Calculated properties

Formula  Symmetry  System  experimental value  Functional  Remark  Result
Na2HCl  R-3m  +0.5% biaxial strain in the (10-10) plane  -  GGA-PBE  -  lowest optical phonon frequency at Γ (imaginary shown as negative) 119.5 cm-1; mean electronic dielectric constant ε_∞ 2.760; long-wavelength refractive index n_∞ averaged over polarisation directions 1.661
scandium indium telluride (ScInTe3)  P3m1, trigonal  -  -  PBE+D3(BJ)  doubtful: the gap is so narrow that the bands may be inverted  CBM effective mass 0.44 m₀
Al4SeS3  P3m1  -  -  PBE+D3(BJ)  -  CBM effective mass 0.51 m₀
ZrPI  -  free-standing 2D crystal  -  DFT-LDA  without LO-TO splitting  highest Γ-point phonon frequency 330 cm-1
PdCo5  P-6m2  +2.4% biaxial strain in the (11-20) plane  -  GGA-PBE  -  lattice parameter a 2.606 Å; c-axis lattice parameter 12.60 Å; ρ 9.182 g/cm^3; average nearest-neighbour interatomic distance 2.487 Å; smallest first-neighbour distance of palladium 2.526 Å; maximum first-shell bond length around palladium 2.733 Å
Fe2CoNi intermetallic  P3m1, trigonal  -  -  GGA-PBE  -  lattice parameter a 2.505 Å; c-axis lattice parameter 8.361 Å; ρ 8.382 g/cm^3; average nearest-neighbour interatomic distance 2.499 Å
layered perovskite Sr2MoO4  I4/mmm  +2.25% shear strain between [001] and [100]  -  PET-OMat-S (machine-learned potential)  -  energy relative to the unstrained structure 1.337 meV atom⁻¹; shearing stress (τ) 1.269 GPa
cubic GaN  -  -  GaN (P63mc): volume = 11.52 Å³/atom (diffraction)  SevenNet-l3i5 (machine-learned potential)  -  average volume per atom 11.8 A^3/atom